First-principles data

formula & symmetry & case & method & remark & result & observed \\
\hline
ordered In₀.₁₂₅Ga₀.₅Al₀.₃₇₅Se & P3m1 & neutral antisite In on the Ga sublattice (In_Ga) (site 1 of 4), 64-atom host supercell & N12 & - & calculated largest gap near E_F 1.179 eV; calculated HOMO-LUMO energy gap ΔE_HL 1.179 eV & - \\
ordered Hf₀.₅Ti₀.₅WO₄ & Imm2 & - & PBEsol+DMFT & - & max. long-lived d moment (PM state) 0.136 μB; max. d-shell μ_inst 1.229 μB; quasiparticle mass enhancement 1.050 & - \\
Mg2Ir2LiZn3 & C222 & - & DFT-r2SCAN & - & average distance between Li and its 12 nearest neighbours 2.725 angstrom & - \\
Au₈CuGe₂ & C2/m & (010) facet, film thickness 10.6 Å & DFT-HSE06 & - & calculated bandgap 0.00 eV & - \\
LaY₃Te₄ & Cmmm & neutral antisite La on the Y sublattice (La_Y) (site 1 of 2), supercell size: 32 atoms, reference: pure elements & DFT-PBEsol & - & defect formation energy -0.21 eV & - \\
WCr₄Al & F4̄3m & Cr-site Mn (Mn_Cr), substitution level 1/16 & DFT-HSE06 & doubtful: it includes the strain energy of another functional's geometry & substitution energy E_sub 0.79 eV & - \\
SrY2O4 & Cmcm & Na substituting for Sr, 25% Na & MN15-L & - & net spin magnetic moment per cell 1 μB; largest single-site spin moment (m_max) 0.182 μB & - \\
Cu₃NiV₄O₁₄ & P1 & - & AM05 & doubtful: the run may have ended in a false, metastable or unconverged electronic or spin state & largest single-site spin moment (m_max) 1.449 μB & - \\
CdZn₆Te₇ & R3m & neutral Zn vacancy (V_Zn) (site 1 of 6), supercell size: 42 atoms, reference: pure elements & DFT-HSE06 & doubtful: it includes the strain energy of another functional's geometry & defect formation energy 3.00 eV & - \\
YPtPdIn & P3̄m1 & neutral Pt vacancy (V_Pt), 32-atom host supercell & DFT-r2SCAN & - & DOS within ~0.4 eV of E_F 0.515 states/eV per atom & - \\
Mg3V2O8 & R-3m & - & DFT-r2SCAN & - & atomic volume 11.2 Å^3/atom & - \\
Ba₂CaWO₆ & Fm3̄m & - & r2SCAN+rVV10 & - & atomic volume 14.7 Å^3/atom & Ba2CaWO6 (I4/m): volume = 14.76 Å³/atom (diffraction) \\
AuCu3 & Pmmm & - & DFT-HSE06 & - & calculated bandgap 0.00 eV & AuCu3 (Fm-3m): band gap = 0 eV (a metal, no gap) \\
La2Pd3AuAs4 & C222 & Zr substituting for La, 1 in 6 & DFT-PBEsol & - & substitution energy E_sub 2.66 eV & - \\
IrPd₅ & P6̄m2 & (112̄0) facet, film thickness 8.2 Å & r2SCAN+SOC & - & DOS within ~0.2 eV of E_F 1.786 states/eV per atom & - \\
BeZn₃S₄ & Fmm2 & - & M05 & - & calculated bandgap 4.86 eV & - \\
Ba₂CrO₃F & P4/nmm & (100) facet, film thickness 5.9 Å & r2SCAN+rVV10 & - & largest single-site spin moment (m_max) 2.450 μB & - \\
CrNiN₂ & I4̄2d & (110) facet, film thickness 9.1 Å & DFT-r2SCAN & doubtful: it includes the strain energy of another functional's geometry & surface energy γ 1.86 J/m2 & - \\
KTlCu2Cl4 & I222 & (010) surface, 18.4 Å film & SCAN+rVV10 & - & E_vac − E_VBM 5.94 eV & - \\
MoIr3O8 & R-3 & neutral O vacancy (next to 2 Ir and 1 Mo), 24-atom cell, from the pure elements & DFT-r2SCAN & - & defect formation energy 4.13 eV & - \\
TiAu2Al & Fm-3m & - & DFT-HSE06 & - & DOS within ~0.2 eV of E_F 0.351 states/eV per atom; mean magnitude of the group velocity on the Fermi surface 5.913 10⁵ m/s & - \\
In₆As₅Sb & P4̄m2 & - & DFT (LDA) & - & elastic tensor component C33 79.53 GPa; elastic tensor component C44 34.96 GPa; Voigt-Reuss-Hill Poisson ratio ν_VRH 0.299; empirically estimated Vickers hardness 3.988 GPa & - \\
Fe3Ni2Pd3 & Cmmm & - & LAK & - & DOS within ~0.4 eV of E_F 0.572 states/eV per atom; spin polarisation of the electronic states near the Fermi level -61.22 %; largest single-site spin moment (m_max) 3.306 μB & - \\
monoclinic fergusonite LuNbO₄ & - & (010) facet, film thickness 10.8 Å & HISS+SOC & - & calculated E_g^dir 5.896 eV & - \\